Computed values

With BEEF-vdW, we obtain for tetragonal Ag₄IrCu (I422, no. 97) a density of states within about 0.2 eV of the Fermi level of 0.485 states/eV per atom, a Drude plasma energy (mean over directions) of 3.448 eV, a Drude plasma energy (in the basal plane) of 3.367 eV, a Drude plasma energy (along c) of 3.604 eV, a resistivity times mean free path, ρλ (mean over directions) of 21.02 10⁻¹⁶ Ω m² and a resistivity times mean free path, ρλ (in the basal plane) of 21.59 10⁻¹⁶ Ω m².
With r²SCAN, we obtain for tetragonal In₂Te₅ (diindium pentatelluride) (I4/m, no. 87) a calculated band gap of 1.37 eV.
With EAM (force field), we obtain for rhombohedral TaW₆ (R3̄m, no. 166) a bulk modulus of 291 GPa.
With r2SCAN+rVV10, we obtain for trigonal Sn₂S₂SeTe (P3m1, no. 156) a volume of 26.1 Å³ per atom.
Calculations on rhombohedral KY₂NbO₆ (R3, no. 146) with GGA-PBEsol (remark: doubtful) yield a hole mass (harmonic mean over directions) of 2.508 m_e.
Calculations on cubic Ba₃GeO₅ (P4̄3m, no. 215) with PBEsol+D3 yield a formation energy of -2.65 eV per atom.
Calculations on orthorhombic Ca₂ZnO₃ (Pnma, no. 62) with r2SCAN+D3(BJ)-ATM (remark: doubtful) yield a hole mass (harmonic mean over directions) of 3.858 m_e.
With OFR2, we obtain for orthorhombic Ti₂CoN (Cmcm, no. 63) a density of states within about 0.4 eV of the Fermi level of 0.836 states/eV per atom.
Calculations on hexagonal Mo₄AlSnC₂ (P6̄m2, no. 187) with GGA-PBEsol yield a bulk modulus of 197 GPa.
With GGA-PBEsol, we obtain for rhombohedral CaZnGa₂ (R3̄m, no. 166) a resistivity times mean free path, ρλ (mean over directions) of 14.14 10⁻¹⁶ Ω m², a resistivity times mean free path, ρλ (in the basal plane) of 12.99 10⁻¹⁶ Ω m², a resistivity times mean free path, ρλ (along c) of 17.19 10⁻¹⁶ Ω m², a Poisson's ratio (Hill average) of 0.247, a longitudinal speed of sound in a polycrystal of 4.364 km/s and a transverse speed of sound in a polycrystal of 2.530 km/s.
Calculations on Cu3AsS4 (I-42m) (+1% uniaxial strain along [100]) with GGA-PBEsol yield a density of states within about 0.2 eV of the Fermi level of 0.186 states/eV per atom, an energy relative to the unstrained cell of 0.335 meV/atom and a uniaxial stress, positive in tension of 0.592 GPa.
With WC, we obtain for hexagonal NaBC (P6₃/mmc, no. 194) a calculated band gap of 0.86 eV.
With r2SCAN+rVV10, we obtain for monoclinic FePTe (P2₁/c, no. 14) a formation energy of -0.26 eV per atom.
Calculations on rhombohedral NaLa₂TaO₆ (R3, no. 146) with MACE-MPA-0+D3(BJ) (machine-learned potential) yield an elastic constant C44 of 43.86 GPa, a Poisson's ratio (Hill average) of 0.235, a longitudinal speed of sound in a polycrystal of 4.427 km/s, a transverse speed of sound in a polycrystal of 2.604 km/s and an elastic Debye temperature of 353.5 K.
Calculations on tungstenite (tungsten disulphide) (P6₃/mmc, no. 194) ([112̄0] axis strained uniaxially by +3%) with rev-vdW-DF2 yield a volume of 18.3 Å³ per atom. Measurements on unstrained WS2 (P63/mmc) find a volume of 17.68 Å³/atom (diffraction).
Calculations on TiAg (Pmma) with r²SCAN yield a lowest optical phonon at the zone centre (negative if imaginary) of 89.21 cm⁻¹.